Simulation summary

| crystal | symmetry | system | functional | calculated minimum direct energy gap [eV] | expt. |
|---|---|---|---|---|---|
| Sr2YTaO6 | P21/c | (010) surface, 11.7 Å film | HISS+SOC | 5.501 | bulk Sr2YTaO6 (P21/c): optical gap = 4.7 eV (at room temperature, from the onset of optical absorption) |
| Hf₂CN₄ | P-3m1 | - | mTASK | 3.685 | - |
| Sr₂ZnPBi | P2₁/m | (010) surface, 8.9 Å film | N12 | 0.756 | - |
| MgGeO₃ | P2₁/m | freestanding sheet, 1 layer | HSE06+D3 | 5.885 | bulk MgGeO3 (Pbca): optical gap = 5.68 eV (polycrystal, 295 K, diffuse reflectance) |
| SiSn | Fmmm | (001) surface, 11.0 Å film, hydrogen-capped | HSE12s | 0.438 | - |
| NaCuC₂ | P4/mmm | (110) surface, 7.9 Å film | hybrid DFT (HSE06) | 2.589 | - |
| SrPO₃F | P2₁/c | (001) surface, 10.3 Å film | DFT (PBEsol) | 5.017 | - |
| CsPdBr3 | C2/m | (010) surface, 21.4 Å film | DFT (LDA) | 1.252 | - |
| Ge₃Si | Pmm2 | (010) surface, 13.0 Å film, hydrogen-capped | hybrid DFT (HSE06) | 0.997 | - |
| MgZn₂S₂Te | Imm2 | (100) surface, 6.0 Å film | TASK | 2.894 | - |
| Tl₄ZrTe₄ | C2/m | (110) surface, 12.1 Å film | HISS+SOC | 1.413 | - |
| AgInSe₂ | Pna2₁ | (010) surface, 4.3 Å film | optB86b-vdW | 1.601 | bulk AgInSe2 (chalcopyrite, I-42d): band gap = 1.24 eV (300 K) |